First-principles data

Formula & Symmetry & Case & Functional & Remark & Magnetization M [μ_B/atom] & measured \\
\hline
tetragonal Pd$_{3}$Cr & I4/mmm & -2.4% equibiaxial strain in (001), other strain components zero & DFT (PBEsol) & - & 0.6 & - \\
tetragonal Cu$_{7}$Fe & I4/mmm & lattice parameters set to FePd$_{7}$ values & PBEsol+SOC & - & 0.4 & - \\
cubic Ni$_{7}$Ta & Fm$\bar{3}$m & - & revTPSS & - & 0.2 & - \\
cubic Mn3Ga & Fm-3m & - & DFT (PBEsol) & - & 0.0 & Mn3Ga (cubic D0_3, Fm-3m): saturation moment per atom = 0.133 μB (film, 300 K, on V-buffered MgO, possible atomic disorder) \\
BaYCo2O5 & P4/mmm & spins ferromagnetic & MGGAC & - & 0.6 & - \\
hexagonal ZnDySi & P$\bar{6}$m2 & - & PBEsol+SOC & - & 1.6 & - \\
trigonal manganese disulfide & P$\bar{3}$m1 & biaxial ε$_{∥}$ = +1.2%, (0001) plane & hybrid DFT (HSE06) & - & 1.0 & - \\
hexagonal InNi$_{3}$ & P6$_{3}$/mmc & - & DFT (r2SCAN) & - & 0.2 & - \\
tetragonal InRh$_{2}$Mn & P4/mmm & biaxial ε$_{∥}$ = -2%, (001) plane & rMS-RPBEl & - & 1.1 & - \\
Fe2S3 & C2/m & - & DFT (LDA) & - & 0.5 & - \\
trigonal Ta$_{2}$FeBa$_{3}$O$_{9}$ & P$\bar{3}$m1 & +3% equibiaxial strain in (0001), other strain components zero & DFT (PBEsol) & - & 0.3 & - \\
trigonal FeRbO$_{6}$I & P312 & under an applied pressure of 5 GPa & PBEsol+U+SOC & - & 0.4 & - \\
CoAg3Au3In5 & P3m1 & - & WC & - & 0.1 & - \\
cubic AuNi & Pm$\bar{3}$m & lattice parameters set to PdAu values & DFT (r2SCAN) & doubtful & 0.4 & - \\
LaFeO3 & Pm-3m & on the lattice of LaAlO3 & revTPSS & - & 0.5 & unstrained LaFeO3 (orthorhombic perovskite, Pnma): saturation moment per atom = 0.0088 μB (single crystal, in a saturating field, weak ferromagnetic moment of canted antiferromagnet) \\
cubic Co$_{7}$Mn & Fm$\bar{3}$m & - & DFT (LDA) & - & 0.2 & - \\
La2FeIr4Ge3 & P-4m2 & - & optB88-vdW & not the ground state & 0.3 & - \\
orthorhombic TiCrH$_{5}$ & Immm & - & DFT (PBEsol) & - & 0.4 & - \\
tetragonal Rh$_{8}$Fe$_{2}$TaZrMg$_{4}$ & I4/mmm & - & DFT (LDA) & - & 0.5 & - \\
cubic RuNdCa$_{2}$O$_{6}$ & Fm$\bar{3}$m & lattice parameters set to Ba$_{2}$NdRuO$_{6}$ values & DFT (PBEsol) & doubtful & 0.0 & - \\
monoclinic Mn$_{4}$As$_{3}$ & C2/m & - & HISS & not the ground state & 2.1 & - \\
tetragonal chromium(II) oxide & P4$_{2}$/mmc & -2.4% equibiaxial strain in (001), other strain components zero & WC & - & 0.0 & - \\
tetragonal dicobalt boride & I4/mcm & +1% uniaxial deformation along [110], cell otherwise fixed & DFT (PBEsol) & - & 0.6 & Co2B (I4/mcm): net moment = 0.54 μB/atom (at a low temperature, by magnetometry, on a single crystal) \\
SrMn7O12 & Im-3 & - & HSEsol & - & 1.4 & - \\